HfRh intermetallic (Pm-3m, cubic); PBE+D3; spin moment of rhodium 0.00 μB
antiferroelectric potassium cyanide; HSE06 hybrid DFT (remark: in the model cell's axes, which needn't be the real crystal's); elastic modulus C11 26.4 GPa; elastic modulus C12 4.4 GPa; elastic modulus C13 17.3 GPa; elastic modulus C33 37.7 GPa; elastic modulus C44 2.2 GPa; elastic modulus C66 4.9 GPa
mullite-type BiMn2O5; r2SCAN meta-GGA (remark: in its own antiferromagnetic order); net magnetic moment μ 0.00 μB/atom
rhodochrosite (manganese carbonate) (R-3c, rhombohedral); DFT (PBE) (remark: in its own antiferromagnetic order); net magnetic moment μ 0.00 μB/atom
rock-salt manganese(II) oxide (Fm-3m, cubic); r2SCAN+rVV10; cohesive energy (Ec) 5.07 eV atom⁻¹; vs expt.: cohesive energy = 918.8 kJ/mol (atomization enthalpy from thermochemical formation enthalpies)
chromium(II) fluoride (CrF2) (P21/c, monoclinic); optB88-vdW (remark: in its own antiferromagnetic order); net magnetic moment μ 0.00 μB/atom
cadmium chromium sulfide thiospinel; optB86b-vdW; lattice constant a 10.240 angstrom; vs expt.: a = 10.247 Å (cubic spinel, 300 K, X-ray diffraction)
Ga2SnGeS6 (Fdd2); DFT (PBEsol); lattice constant a 7.176 angstrom; b 44.608 angstrom; lattice parameter c 11.717 angstrom; vs expt.: a = 7.229, b = 45.366, c = 11.607 Å (298 K, diffraction, on the paper's own axes)
RbFeMo2O8 (P-3m1); revPBE; atomic volume 20.2 Å^3/atom
Ag7PbP3S12 (P21/c, monoclinic); optB88-vdW; ΔEf -0.24 eV atom⁻¹
Co2Si (Pnma); r2SCAN+rVV10; lattice constant a 4.836 angstrom; b 3.698 angstrom; lattice parameter c 6.951 angstrom; vs expt.: a = 4.918, b = 3.738, c = 7.109 Å (diffraction, on the paper's own axes)
CsCl-type TmCd; vdW-DF3-opt2; sound velocity, longitudinal 3.32 km s⁻¹; transverse sound velocity vt 1.75 km s⁻¹; θD 196 K
stibnite-type bismuth sulfide; r2SCAN, corrected for spin-orbit coupling; computed Eg^dir 1.23 eV; vs expt.: Bi2S3 (Pnma): smallest direct gap = 1.7 eV (electrodeposited film)
scheelite-type barium tungstate (I41/a, tetragonal); r2SCAN0; computed electronic band gap 7.56 eV
β-AgI (P63mc); DFT (PBEsol); aggregate shear modulus 6.48 GPa; isotropic Young's modulus 18.3 GPa; effective isotropic Poisson ratio 0.410; elastic modulus C11 43.0 GPa; elastic modulus C12 30.6 GPa; elastic modulus C13 27.6 GPa; vs expt.: shear modulus = 4.4 GPa (β), Young's modulus = 12 GPa (β), Poisson's ratio = 0.4 (β), C11 = 29.3 GPa (wurtzite, 298 K), C12 = 21.3 GPa (295 K), C13 = 19.6 GPa (β, single crystal, 298 K, constant electric field)
barium manganese phosphide BaMn2P2 (I4/mmm, tetragonal); r2SCAN meta-GGA; atomic volume 21.3 Å^3/atom; vs expt.: volume = 21.29 Å³/atom (diffraction)
hambergite (Be2(BO3)(OH)); DFT-LDA; electronic contribution to the dielectric constant 2.73
ZnAs (Pbca); vdW-DF3-opt2; atomic volume 19.6 Å^3/atom; vs expt.: volume = 19.46 Å³/atom (100 K, diffraction)
NaCl-type sodium bromide; r2SCAN meta-GGA; lattice constant a 5.953 angstrom; vs expt.: a = 5.96 Å (cubic, single crystal)
Na3As-type sodium antimonide; r2SCAN+rVV10; lattice constant a 5.305 angstrom; lattice parameter c 9.436 angstrom; vs expt.: a = 5.36, c = 9.5 Å (α, hexagonal)
Cu2MnAl Heusler alloy (Fm-3m); optB88-vdW; atomic volume 13.0 Å^3/atom; vs expt.: volume = 13.17 Å³/atom (diffraction)
Ca(OH)2 (P-3m1); rev-vdW-DF2; lattice constant a 3.582 angstrom; lattice parameter c 4.828 angstrom; vs expt.: a = 3.593 Å (portlandite, cadmium iodide type)
Ba2BiFeS5 (Pnma); PBE0; computed electronic band gap 3.00 eV; vs expt.: band gap = 1.28 eV (orthorhombic Pnma, powder, UV-vis-NIR absorption)
mercury chromium sulfide (HgCr2S4) (Fd-3m, cubic); vdW-DF2 (remark: without LO-TO splitting); highest optical phonon frequency at Γ 344 cm-1